{"compound": "Cd2In3AlO8", "space_group": "R-3m", "method": "HSE06@PBE", "computed lowest direct band-gap energy E_dir [eV]": 2.656}
{"compound": "aluminum nitride", "method": "revPBE+D3(BJ)", "computed lowest direct band-gap energy E_dir [eV]": 4.755, "measured": "band gap 6.2 eV (wurtzite, 300 K, direct)"}
{"compound": "CLYC (CLYC)", "system": "(110)-plane biaxial strain: -0.5%", "method": "DFT-PBEsol", "computed lowest direct band-gap energy E_dir [eV]": 4.812, "measured": "unstrained Cs2LiYCl6 (Fm-3m): band gap 7.5 eV (estimate from optical spectroscopy)"}
{"compound": "zinc orthostannate", "space_group": "Pbam", "system": "(001)-plane biaxial strain: +1%", "method": "HSE06@PBE", "computed lowest direct band-gap energy E_dir [eV]": 2.997}
{"compound": "yttrium niobate", "space_group": "P2_1", "system": "(001)-plane biaxial strain: -2%", "method": "GW (G0W0 from PBE)", "computed lowest direct band-gap energy E_dir [eV]": 4.316, "measured": "unstrained YNbO4 (C2/c): band gap 4.1 eV (powder, absorption edge and luminescence excitation)"}
{"compound": "germanium monosulfide", "space_group": "Fm-3m", "method": "DFT (r2SCAN)", "computed lowest direct band-gap energy E_dir [eV]": 0.159, "measured": "GeS (Pnma): smallest direct gap 1.7 eV (single crystal, 20 K, photoreflectance)"}
{"compound": "In2PAs", "space_group": "P-4m2", "system": "+1.5% uniaxial strain along [001]", "method": "DFT (r2SCAN)", "computed lowest direct band-gap energy E_dir [eV]": 0.467}
{"compound": "Li2MgSi2O6", "space_group": "R-3", "system": "under 12 GPa", "method": "PBE+D3", "computed lowest direct band-gap energy E_dir [eV]": 6.884}
{"compound": "YLuAl2O6", "space_group": "P-3m1", "method": "DFT-PBE", "computed lowest direct band-gap energy E_dir [eV]": 3.833}
{"compound": "Zn2As3I", "space_group": "C2/c", "system": "+0.75% uniaxial strain along [010]", "method": "HSE06@PBE", "computed lowest direct band-gap energy E_dir [eV]": 1.886}
{"compound": "molybdenum diselenide", "system": "freestanding sheet", "method": "HSEsol", "computed lowest direct band-gap energy E_dir [eV]": 1.953}
{"compound": "MgZnO2", "space_group": "Cm", "system": "+2.4% uniaxial deformation along [010], cell otherwise fixed", "method": "TPSS", "computed lowest direct band-gap energy E_dir [eV]": 1.872, "measured": "MgZnO2 (alloy, P63mc): band gap 4.5 eV (film)"}
{"compound": "InGaAs2", "space_group": "Cm", "system": "uniaxially strained by +1.6% along [010]", "method": "PW91", "remark": "doubtful: the gap is so narrow that the bands may be crossed or inverted", "computed lowest direct band-gap energy E_dir [eV]": 0.041, "measured": "Ga0.5In0.5As (alloy, F-43m): band gap 0.72 eV (polycrystal, 300 K, direct, n = 5e16 to 2.5e18 cm-3, photoconductivity)"}
{"compound": "MgZn2O3", "space_group": "P3m1", "method": "HSE06@PBE", "computed lowest direct band-gap energy E_dir [eV]": 3.050, "measured": "MgZn2O3 (alloy, P63mc): band gap 3.99 eV (film, optical transmission)"}
{"compound": "thallium lead iodide", "space_group": "Cmcm", "system": "applied [001]–[100] shear of +3%", "method": "HSEsol", "computed lowest direct band-gap energy E_dir [eV]": 2.807, "measured": "unstrained TlPbI3 (Cmcm): band gap 2.3 eV"}
{"compound": "MgGeO2", "space_group": "P4mm", "system": "under 3 GPa", "method": "optB88-vdW", "computed lowest direct band-gap energy E_dir [eV]": 1.722}